Simulation summary

Compound & Symmetry & Case & measured & Theory & Remark & Result \\
\hline
Ga$_{3}$PBi$_{2}$ & P4/mmm, no. 123 & - & - & r2SCAN+rVV10 & - & density of states N(E) averaged over approximately E$_{F}$ ± 0.2 eV 0.429 states/eV per atom \\
K$_{4}$HgP$_{2}$ & R$\bar{3}$m, no. 166 & - & - & vdW-DF-cx & - & formation energy from the elements -0.49 eV per atom \\
SiGe & P6$_{3}$mc, no. 186 & - & - & HSE06 & - & incompressibility 85 GPa \\
InAl$_{3}$AsSb$_{3}$ & P3m1, no. 156 & - & - & r²SCAN & - & theoretical band gap 0.65 eV \\
C6H6N2OSe2 & P21 & on the lattice of C6H6N2OS2 & - & LDA & - & theoretical minimum direct band gap 1.191 eV \\
YScN$_{2}$ & C2, no. 5 & +2% (010) biaxial strain & - & MACE-MPA-0+D3(BJ) (machine-learned potential) & - & strain energy 13.92 meV atom⁻¹; avg. in-plane stress (+ = tension) 8.309 GPa \\
RbSrCl3 & P4/mbm, tetragonal & - & - & GGA-PBEsol & - & formation energy from the elements -2.32 eV per atom \\
Au$_{2}$PBi & I$\bar{4}$2d, no. 122 & - & - & SCAN+rVV10 & - & density of states N(E) averaged over approximately E$_{F}$ ± 0.2 eV 0.450 states/eV per atom \\
Sc$_{6}$IrTeSe & P$\bar{6}$2c, no. 190 & - & - & r²SCAN & - & cell volume per atom 21.2 Å^3/atom \\
germanium disulfide & P4$_{2}$/nmc, no. 137 & +3% axial strain in the [001] direction & - & r2SCAN+D3(BJ) & - & theoretical minimum direct band gap 1.832 eV \\
strontium aluminum niobate & C2/m, no. 12 & - & - & r²SCAN & - & conduction-band effective mass 0.96 m₀ \\
ZrNbSi & P$\bar{6}$2m, no. 189 & - & - & SevenNet-l3i5 (machine-learned potential) & - & incompressibility 148 GPa \\
C$_{4}$H$_{12}$F$_{4}$O$_{2}$Se$_{2}$Sn$_{2}$ & P$\bar{1}$, no. 2 & +1.2% axial strain in the [100] direction & - & r2SCAN+D3(BJ) & doubtful & conduction-band effective mass 2.05 m₀ \\
AgCuIn$_{2}$S$_{4}$ & I$\bar{4}$2m, no. 121 & +3.38% shear, axes [001] and [110] & - & GGA-PBEsol & - & strain energy 2.324 meV atom⁻¹; τ 0.996 GPa \\
In$_{4}$Al$_{2}$Sb$_{3}$As$_{3}$ & P$\bar{4}$m2, no. 115 & - & - & GGA-PBEsol & - & cell volume per atom 29.5 Å^3/atom \\
V$_{2}$PdSi$_{2}$ & P4/mbm, no. 127 & - & - & r²SCAN & - & density of states N(E) averaged over approximately E$_{F}$ ± 0.2 eV 0.835 states/eV per atom \\
hexagonal diplatinum silicide & - & +3.38% shear, axes [0001] and [1$\bar{1}$00] & - & GGA-PBEsol & - & density of states N(E) averaged over approximately E$_{F}$ ± 0.2 eV 0.203 states/eV per atom; strain energy 5.145 meV atom⁻¹; τ 3.382 GPa \\
Cd6S5Se & P31m & - & - & r²SCAN & - & conduction-band effective mass 0.15 m₀ \\
CaMgSb & I4/mmm, no. 139 & - & - & r2SCAN+SOC & - & density of states N(E) averaged over approximately E$_{F}$ ± 0.2 eV 0.208 states/eV per atom \\
NbMo$_{3}$Co$_{3}$ & P$\bar{6}$m2, no. 187 & -0.75% axial strain in the [11$\bar{2}$0] direction & - & r²SCAN & - & lattice parameter c 4.762 Å; D$_{calc}$ 9.885 g cm⁻³; mean nearest-neighbor separation 2.457 Å; shortest Nb–X distance (X in the first shell) 2.744 Å; maximum distance from Nb to its first-shell neighbors 3.002 Å; avg. transverse strain ε$_{T}$ 0.213 % \\
stannite copper cadmium germanium selenide & I$\bar{4}$2m, no. 121 & - & optical gap 1.2 eV (taken as a direct gap, at 300 K, from a Tauc plot of absorption, on a single crystal) & HSE06 & - & theoretical band gap 0.87 eV \\
TiGe2 & I4/mmm & - & - & HSE06 & - & formation energy from the elements -0.23 eV per atom \\
HfZrNb$_{6}$N$_{8}$ & Fmmm, no. 69 & - & - & SevenNet-0 (machine-learned potential) & - & cell volume per atom 11.4 Å^3/atom \\
Ba$_{2}$MnMoO$_{6}$ & Fm$\bar{3}$m, no. 225 & - & volume 13.69 Å³/atom (diffraction) & LDA & doubtful & cell volume per atom 12.1 Å^3/atom \\
D019 Fe$_{3}$Ga & - & +1% axial strain in the [0001] direction & - & TASK & - & magnetic moment 1.89 Bohr magnetons per atom \\
SrH$_{4}$O$_{2}$Br$_{2}$ & C2/m, no. 12 & - & SrH4O2Br2 (phase not stated): formation enthalpy -1330 kJ/mol (single crystal) & GGA-PBEsol & - & formation energy from the elements -1.50 eV per atom \\
MgMn2C & R3m & - & - & GGA-PBEsol & - & density of states N(E) averaged over approximately E$_{F}$ ± 0.2 eV 0.644 states/eV per atom; mean Fermi speed 2.006 10⁵ m/s; spin polarisation of the electronic states near the Fermi level -3.89 %; VRH shear modulus G 72.62 GPa; Young's modulus (Voigt–Reuss–Hill average) 173.0 GPa; elastic stiffness constant C$_{11}$ 183.8 GPa \\
C$_{3}$H$_{12}$AlN & R3m, no. 160 & in the unit cell of C$_{3}$H$_{12}$GaN & - & GGA-PBEsol & - & conduction-band effective mass 1.66 m₀ \\
NiZnAs & F-43m & - & - & r²SCAN & - & density of states N(E) averaged over approximately E$_{F}$ ± 0.2 eV 0.438 states/eV per atom; mean Fermi speed 6.709 10⁵ m/s; VRH shear modulus G 29.83 GPa; Young's modulus (Voigt–Reuss–Hill average) 82.38 GPa; elastic stiffness constant C$_{11}$ 149.6 GPa; elastic stiffness constant C$_{12}$ 97.98 GPa \\
CdZnTe$_{2}$ & Pna2$_{1}$, no. 33 & - & - & r2SCAN+rVV10 & doubtful: it includes the strain energy of another functional's geometry & formation energy from the elements -0.51 eV per atom \\
Bi3SbTe3 & P21/m & on the lattice of Bi3SbSe3 & - & ωB97X & - & theoretical band gap 3.89 eV \\
InPbSb & R3m, no. 160 & in the unit cell of InSnSb & - & r²SCAN & - & theoretical band gap 0.00 eV \\